First-principles data

HSE12s predicts that cadmium substituting for zinc (Cd_Zn) (site 1 of 2) in MgZn3Te4 [Amm2] (5.56% Cd-doped) has a calculated largest eigenvalue gap in the neighborhood of the Fermi level of 2.264 eV and a calculated electronic gap between occupied and empty levels of 2.264 eV. In the lab, undoped MgZn3Te4 (alloy, F-43m) shows a band gap of 2.4 eV (UV-vis-NIR transmittance). DFT (PBEsol) gives Mn4FePtNi4 [P4/m] a B0 of 174 GPa. HLE17 predicts that a (001) film of TaMo (about 11 Å thick ({110} on the underlying cubic axes), with W for the outermost Ta) has a vacuum work function of 4.99 eV. optB88-vdW predicts that a sheet of Hf3Ta2Se10 [C2/m] (2 layers) has a near-Fermi-level density of states (DOS, window half-width ≈ 0.2 eV) of 0.348 states/eV per atom. HSE06 hybrid DFT gives lanthanum substituting for strontium (La_Sr) in SrPd2Ga5 [Immm] (1-in-4 replacement) a near-Fermi-level density of states (DOS, window half-width ≈ 0.4 eV) of 0.252 states/eV per atom. MS1 predicts that PdPt3Ni6 [Pm] (remark: doubtful: it includes the strain energy of another functional's geometry) has a ΔEf of -0.14 eV per atom. r2SCAN meta-GGA predicts that a neutral lanthanum vacancy defect (Vac_La) (next to 6 P) in La5P4Sb [C2/m] (30-atom cell, chemical potentials of the pure elements) has a formation energy of 7.50 eV. r2SCAN meta-GGA gives the Hf2TaAu(110) surface [P4/mmm] (11.8 Å thick film) an average nearest-neighbour interatomic distance of 2.865 Å, a geometric slab thickness excluding atomic radii of 9.391 Å and a shortest interatomic distance of 2.751 Å.